Calculated properties

Formula & Symmetry & Case & experiment & Method & Cell volume per atom [Å³/atom] \\
\hline
Mg2ZnO3 & P3m1 & at 3 GPa & - & DFT-r2SCAN & 12 \\
NbPd$_{2}$ & Immm, #71 & - & - & DFT (LDA) & 15 \\
Na$_{4}$AuCl$_{3}$ & Pm$\bar{3}$m, #221 & - & - & DFT-PBEsol & 23 \\
Sc$_{2}$O$_{2}$S & P$\bar{3}$m1, #164 & +1.5% biaxial strain in the (0001) plane & unstrained Sc2O2S (P63/mmc): volume 13.43 Å³/atom (diffraction) & DFT-PBEsol & 13 \\
Li$_{3}$LaAs$_{2}$ & P$\bar{3}$m1, #164 & - & - & DFT-HSE06 & 19 \\
In2Ga2Se3Te & Cm & - & - & rVV10 & 30 \\
La$_{4}$Pd$_{2}$Zn$_{2}$BC & I4/mmm, #139 & -2.4% uniaxial strain along [100] & - & r2SCAN+SOC & 23 \\
MgB2GeN4 & I-42m & at 4 GPa & - & TM & 8 \\
LaAuGa$_{2}$ & R$\bar{3}$m, #166 & +1.5% biaxial strain in the (0001) plane & - & DFT-PBEsol & 22 \\
Ag2Sc2S3Se & C2 & - & - & PET-MAD-S 1.6 (machine-learned potential) & 25 \\
Ag$_{2}$ZnSnS$_{4}$ & I$\bar{4}$2m, #121 & +1.5% biaxial strain in the (001) plane & - & r2SCAN+rVV10 & 23 \\
V$_{3}$Fe & Pm$\bar{3}$n, #223 & -0.75% biaxial strain in the (001) plane & - & r2SCAN+rVV10 & 12 \\
monoclinic Ag$_{2}$CO$_{3}$ & - & -0.75% biaxial strain in the (010) plane & unstrained Ag2CO3 (P21/m): volume 12.57 Å³/atom (diffraction) & PET-OMat-S+D3(BJ) (machine-learned potential) & 12 \\
ordered CSi$_{0.25}$Ge$_{0.75}$ & R3m, #160 & - & - & MACE-MPA-0 (machine-learned potential) & 13 \\
ordered Cd$_{0.25}$Zn$_{0.75}$S & P$\bar{4}$3m, #215 & - & - & DFT-PBEsol & 20 \\
Ag$_{2}$FeBr$_{4}$ & Cmmm, #65 & - & - & r2SCAN-L & 27 \\
V$_{2}$Co$_{3}$ & I4/mmm, #139 & at 8 GPa & - & DFT-PBEsol & 11 \\
MgCd$_{2}$Se$_{3}$ & Cc, #9 & - & - & DFT-PBEsol & 27 \\
Cu & Fm$\bar{3}$m, #225 & -1% uniaxial strain along [110] & unstrained Cu (Fm-3m): volume 11.60 Å³/atom (diffraction) & GFN1-xTB (tight binding) & 14 \\
Cd3Hg2SeTe4 & I-4m2 & - & - & DFT (LDA) & 32 \\
Zr$_{4}$PdZn & Cmmm, #65 & - & - & DFT-PBEsol & 20 \\
Zr$_{3}$SnH & Pm$\bar{3}$m, #221 & - & - & DFT-r2SCAN & 18 \\
Rb5AuI4 & I4/mmm & +0.5% biaxial strain in the (001) plane & - & DFT-r2SCAN & 50 \\
C3Si2 & I41/amd & - & - & optB88-vdW & 10 \\